When B2 AlNi (space group Pm-3m, #221) is calculated with GGA-PBEsol, the cell parameter a is 2.863 Å, the mass density is 6.064 g cm⁻³, the avg. NN distance r_NN is 2.479 Å, the d_min(Al–first shell) is 2.479 Å and the longest Al–X distance (X = first-shell neighbor) is 2.479 Å. In experiments on it, a = 2.887 Å (B2 (CsCl type), stoichiometric) and the density is 5.9 g/cm³ (B2).
When AlGaN2 (space group P3m1, #156) is calculated with GGA-PBEsol, the cell parameter a is 3.147 Å, the unit-cell edge length c is 10.18 Å, the mass density is 4.744 g cm⁻³ and the avg. NN distance r_NN is 1.911 Å.
We ran GGA-PBEsol on RhO2 (space group P4_2/mnm, #136) (at 1.5 GPa) and found that its cell parameter a is 4.456 Å, its unit-cell edge length c is 3.075 Å, its mass density is 7.337 g cm⁻³, its avg. NN distance r_NN is 1.935 Å, its d_min(Rh–first shell) is 1.935 Å and its longest Rh–X distance (X = first-shell neighbor) is 1.960 Å. In the lab, RhO2 (P42/mnm) at ambient pressure shows a density of 7.2 g/cm³. In the lab, RhO2 (rutile, P42/mnm) at ambient pressure shows a = 4.489, c = 3.09 Å.
We ran GGA-PBEsol on LiBSiO4 (space group I-4, #82) (at 5 GPa) and found that its cell parameter a is 4.331 Å, its unit-cell edge length c is 6.755 Å, its mass density is 2.878 g cm⁻³, its avg. NN distance r_NN is 1.560 Å, its d_min(B–first shell) is 1.466 Å and its longest B–X distance (X = first-shell neighbor) is 1.466 Å. Measurements on LiBSiO4 (I-4) at ambient pressure find a = 4.379, c = 6.778 Å (single crystal, single-crystal diffraction).
We ran GGA-PBEsol on ZrCo2Si2 (space group I4/mmm, #139) (at 5 GPa) and found that its cell parameter a is 3.674 Å, its unit-cell edge length c is 9.512 Å, its mass density is 6.859 g cm⁻³, its avg. NN distance r_NN is 2.333 Å, its d_min(Co–first shell) is 2.205 Å and its longest Co–X distance (X = first-shell neighbor) is 2.205 Å.
When CuAl2-type In2Ag (biaxially strained by -1% in the (001) plane) is calculated with GGA-PBEsol, the cell parameter a is 6.759 Å, the unit-cell edge length c is 5.639 Å, the mass density is 8.702 g cm⁻³, the avg. NN distance r_NN is 2.885 Å, the d_min(Ag–first shell) is 2.820 Å and the longest Ag–X distance (X = first-shell neighbor) is 2.918 Å. When unstrained In2Ag (γ, CuAl2 type (C16), I4/mcm) is measured, a = 6.87, c = 5.6 Å.
We ran GGA-PBEsol on B2 RhAl (space group Pm-3m) (at 6 GPa) and found that its cell parameter a is 2.946 Å, its mass density is 8.440 g cm⁻³, its avg. NN distance r_NN is 2.551 Å, its d_min(Al–first shell) is 2.551 Å, its longest Al–X distance (X = first-shell neighbor) is 2.551 Å and its ΔV/V is -2.615 %. Measurements on RhAl (CsCl type, Pm-3m) at ambient pressure find a = 2.98 Å. Measurements on RhAl (Pm-3m) at ambient pressure find a density of 8.1 g/cm³ (X-ray).
We ran GGA-PBEsol on 2H-SiC (space group P63mc) (+1.5% biaxial strain in the (0001) plane) and found that its cell parameter a is 3.122 Å, its unit-cell edge length c is 5.033 Å, its mass density is 3.134 g cm⁻³, its avg. NN distance r_NN is 1.901 Å, its d_min(Si–first shell) is 1.901 Å and its longest Si–X distance (X = first-shell neighbor) is 1.905 Å. When unstrained SiC (2H wurtzite, P63mc) is measured, the density is 3.2 g/cm³ (single crystal, X-ray density, X-ray diffraction). When unstrained SiC (α, wurtzite, P63mc) is measured, a = 3.081, c = 5.039 Å.